With r²SCAN, we obtain for Cu₂InBSe₄ [I4̄2m] a volume of 20.4 Å^3/atom.
Calculations on Pb₂Ti₃O₈ [C2/m] with r²SCANh yield a volume of 13.9 Å^3/atom.
With HSE06, we obtain for Cu₂ZnSiSe₂S₂ [Pc] a volume of 19.9 Å^3/atom.
Calculations on Ru2CuAl3 [Cmmm] with r²SCAN yield a volume of 13.1 Å^3/atom.
Calculations on Mg₂CdBi₂ [P3m1] with r²SCAN+rVV10 yield a volume of 27.8 Å^3/atom.
Calculations on Ca₃CdO₄ [Pmmn] with r²SCAN+rVV10 yield a volume of 15.9 Å^3/atom.
Calculations on TbPdCu4 [F-43m] with r²SCAN yield a volume of 14.3 Å^3/atom.
With r²SCAN, we obtain for NaGaP [C2/m] a volume of 21.3 Å^3/atom.
With r²SCAN+rVV10, we obtain for Sr2Ga3 [Cmcm] a volume of 27.5 Å^3/atom.
Calculations on Sr₂BiVO₆ [Cmc2₁] with r²SCAN+U yield a volume of 16.5 Å^3/atom.
Measurements on Hf (P63/mmc) find a volume of 22.38 Å³/atom (diffraction). With r²SCAN, we obtain for beta-Hf a volume of 22.2 Å^3/atom.
With r²SCAN, we obtain for Sr₂La₂O₅ [Cmcm] a volume of 17.5 Å^3/atom.
With r²SCAN, we obtain for Nb2Ga3 [P4/m] a volume of 16.2 Å^3/atom.
With HSE06+D3, we obtain for ordered Hg₀.₂Cd₀.₈Te [R3m] a volume of 33.5 Å^3/atom.
Calculations on RaNiO₂ [Cmcm] with r²SCAN+U yield a volume of 16.7 Å^3/atom.
With r²SCAN, we obtain for Sc₅O₂ [C2/c] a volume of 16.7 Å^3/atom.
Experiment gives CuAuZn2 (Fm-3m) a volume of 14.26 Å³/atom (diffraction). With r²SCAN, we obtain for Heusler CuAuZn₂ a volume of 14.1 Å^3/atom.
Calculations on ScHf₂N₂ [Immm] with r²SCAN yield a volume of 14.0 Å^3/atom.
Calculations on ScGe2 [Cmcm] with LDA yield a volume of 17.2 Å^3/atom.
With r²SCAN+rVV10, we obtain for Er₃Au₃Sb₄ [I4̄3d] a volume of 23.4 Å^3/atom.
Calculations on Ag₂MgSiSe₃S [Cm] with r²SCAN yield a volume of 24.2 Å^3/atom.
Calculations on Ti₅O₂ [C2/m] with r²SCAN+rVV10 yield a volume of 12.8 Å^3/atom.
In experiments on Na2SO3 (P-3), the volume is 13.10 Å³/atom (diffraction). With r²SCAN, we obtain for Na₂SO₃ [P3̄] a volume of 13.0 Å^3/atom.
With r²SCAN+U, we obtain for Fe₂₃O₂₅ [P1̄] a volume of 10.3 Å^3/atom.